Computed values

compound	symmetry	system	measured	functional	calculated E_gap [eV]
α-PbO2-type O2Sn	#60	biaxial ε∥ = +0.8%, (001) plane	O2Sn (Pbcn): band gap 3.74 eV (film, optical transmission)	TASK	2.9
kesterite-type Cu2GeMnS4	-	-	Cu2GeMnS4 (Pmn21): band gap 2.21 eV	r2SCAN meta-GGA	1.1
monoclinic Cu2InO16ScW4	#5	-	-	r2SCAN meta-GGA	0.9
monoclinic indium gallium bismuth sulfide InGaBi2S2	#8	applied [001]–[010] shear of +1.12%	-	HSE06+D3(BJ)	0.8
tetragonal intermetallic Cd3Ir2Ag	#123	-	-	r2SCAN meta-GGA	0.0
rhombohedral scandium copper telluride ScCuTe2	#160	-	-	HSE06 hybrid DFT	0.6
tetragonal intermetallic Lu3ScIn4	#139	-	-	r2SCAN+SOC	0.0
rhombohedral cadmium zinc sulfide CdZn6S7	#160	-	-	HISS	3.3
ZrHf3C4	Pmmm	-	-	HSEsol	0.0
rhombohedral lanthanum titanium oxide La4Ti3O12	#148	biaxial ε∥ = +2.25%, (0001) plane	unstrained La4Ti3O12 (R-3): band gap 3.95 eV (powder, diffuse reflectance onset)	HSE06 hybrid DFT	4.3
hexagonal titanium zinc nitride Ti2ZnN	#194	biaxial ε∥ = -1%, (0001) plane	-	TM	0.0
SiS2	Pna21	+1.5% biaxial strain in the (001) plane	-	HSE06 hybrid DFT	4.2
rhombohedral SeTe5Zn6	#146	-	-	DD-PBE0	1.9
trigonal AsCaMg2P	#156	-	-	M08-HX	4.0
tetragonal intermetallic HfAgCu	#129	-	-	DFT (PBEsol)	0.0
orthorhombic Cu2MnSe2SiTe2	#42	-	-	DFT (PBEsol)	0.0